Simulation summary

Cr₅FeSe₃Te₃ [P3m1, #156]
functional: PET-OMat-S (machine-learned potential)
frequency of the lowest Γ-point optical mode (negative values denote imaginary frequencies): 30.49 cm⁻¹

zinc-blende BeSe [F-43m], -2.4% uniaxial strain along [111]
functional: GW (G₀W₀@LDA)
theoretical energy gap: 3.3 eV
lab value: unstrained BeSe (adamantine, F-43m): band gap = 4.3 eV (300 K)

Cu3S2Se [P3m1]
functional: PET-MAD-S 1.6 (machine-learned potential)
formation energy from the elements: -0.3 eV atom⁻¹

CoCu₃Al₃ [Imm2, #44], +1.5% biaxial strain in the (100) plane
functional: GGA-PBEsol
remark: doubtful
average in-plane stress (σxx + σyy)/2 (tensile > 0): 3.356 GPa

ordered GaSe₀.₂₅S₀.₇₅ [P3m1, #156]
functional: GW (G₀W₀@PBE)
theoretical energy gap: 2.2 eV

ordered W₀.₅Mo₀.₅Se₂ [P6̄m2, #187], -1.2% biaxial strain in the (0001) plane
functional: PBE+D3(BJ)
cell volume per atom: 19 Å3/atom

Hf2S3O [P21]
functional: HSE06@PBE
theoretical energy gap: 2.3 eV

ordered InP₀.₅As₀.₅ [P3m1, #156]
functional: SevenNet-l3i5 (machine-learned potential)
cell volume per atom: 28 Å3/atom

ordered Cd₀.₅Zn₀.₅S [P4̄m2, #115]
functional: AM05
cell volume per atom: 22 Å3/atom

cuprite Cu₂O, +2.4% biaxial strain in the (110) plane
functional: GGA-PBEsol
conduction-band effective mass: 1.05 m₀
lab value: unstrained Cu2O (cuprite, Pn-3m): electron mass = 0.99 m_e (polaron mass, uncorrected)

HfNb3O8 [Cmmm]
functional: GGA-PBEsol
DOS within ~0.4 eV of EF: 0.546 states/eV per atom

Ga₂AlN₃ [P3m1, #156]
functional: PET-MAD-S 1.6 (machine-learned potential)
frequency of the lowest Γ-point optical mode (negative values denote imaginary frequencies): 127.8 cm⁻¹

Ni₂AlSb [P4mm, #99]
functional: MACE-MPA-0 (machine-learned potential)
single-crystal elastic constant C44: 3.48 GPa
Voigt-Reuss-Hill Poisson ratio ν_VRH: 0.433

LiMgN [Pnma, #62]
functional: HSE06@PBE
theoretical minimum direct band gap: 3.516 eV
lab value: LiMgN (alloy, Fm-3m): band gap = 3.2 eV (photoacoustic spectroscopy)

InAlNSb [R3m, #160], -1.5% uniaxial strain along [1-100]
functional: GGA-PBE
cell volume per atom: 22 Å3/atom

NbMoN2 [P-3m1], +3% uniaxial strain along [0001]
functional: GGA-PBE
DOS within ~0.2 eV of EF: 0.425 states/eV per atom
applied uniaxial stress (σ > 0 for tension): 19.51 GPa

TiRu₃O₈ [C2/m, #12]
functional: MACE-MPA-0 (machine-learned potential)
remark: without LO-TO splitting
highest Γ-point phonon frequency: 635 cm⁻¹

AuCu₂ [Fd3̄m, #227]
functional: GGA-PBEsol
calculated density: 13.56 g/cm^3
average nearest-neighbor distance: 2.551 Å
lattice parameter a: 6.822 Å
Au-site bond length averaged over the 16 nearest neighbours: 2.860 Å

MgPd6Au [P4/mmm], +3% biaxial strain in the (110) plane
functional: GGA-PBEsol
strain perpendicular to the (110) plane: -2.377 %

Cd2TeSe [Cm], -1.5% uniaxial strain along [010]
functional: PET-MAD-S 1.6 (machine-learned potential)
cell volume per atom: 32 Å3/atom

ordered Ge₁.₅Si₁.₅N₄ [Pm, #6], +0.75% biaxial strain in the (001) plane
functional: GGA-PBEsol
conduction-band effective mass: 0.37 m₀

Y₂Sc₃AlN₆ [P3m1, #156], +0.5% biaxial strain in the (0001) plane
functional: DFT-LDA
strain energy Es: 0.757 meV/atom
average in-plane stress (σxx + σyy)/2 (tensile > 0): 2.289 GPa

rock-salt ZrC [Fm-3m]
functional: PET-MAD-S 1.6 (machine-learned potential)
remark: without LO-TO splitting
highest Γ-point phonon frequency: 395 cm⁻¹
lab value: zone-centre TO phonon = 13 THz (zone-centre optical mode, TO and LO not distinguished)

BiVSe₄ [Cm, #8], at 1 GPa
functional: PBE+D3(BJ)
DOS within ~0.2 eV of EF: 0.538 states/eV per atom
electron spin polarization in an energy window around EF: 8.63 %
largest local magnetic moment (spin contribution): 0.314 μB

W₂Re [Fmmm, #69]
functional: GGA-PBEsol
cell volume per atom: 15 Å3/atom

Hf₂SnGeO₈ [Immm, #71], at 10 GPa
functional: r2SCAN meta-GGA
remark: without LO-TO splitting
highest Γ-point phonon frequency: 854 cm⁻¹

ordered Mg₀.₅Hg₀.₅Se [Pm, #6], +1% biaxial strain in the (001) plane, other dimensions held
functional: DFT-LDA
conduction-band effective mass: 0.07 m₀

ordered HfSe₀.₅S₀.₅ [Imm2, #44]
functional: PET-MAD-S 1.6 (machine-learned potential)
remark: without LO-TO splitting
highest Γ-point phonon frequency: 296 cm⁻¹

InScAl2N4 [P3m1], +1% biaxial strain in the (10-10) plane
functional: SevenNet-l3i5 (machine-learned potential)
cell volume per atom: 13 Å3/atom

GeZnO₂ [P3m1, #156]
functional: DFT-LDA
theoretical energy gap: 0.4 eV

CdI2-type PtSe₂, +0.75% shear strain between [1-100] and [0001]
functional: PBE+D3(BJ)
remark: without LO-TO splitting
highest Γ-point phonon frequency: 217 cm⁻¹

Ag₂GaAlO₄ [P3̄m1, #164]
functional: GGA-PBE
calculated density: 6.548 g/cm^3
average nearest-neighbor distance: 2.017 Å
lattice parameter a: 2.976 Å
length of lattice vector c: 12.45 Å
Ag-site bond length averaged over the 2 nearest neighbours: 2.121 Å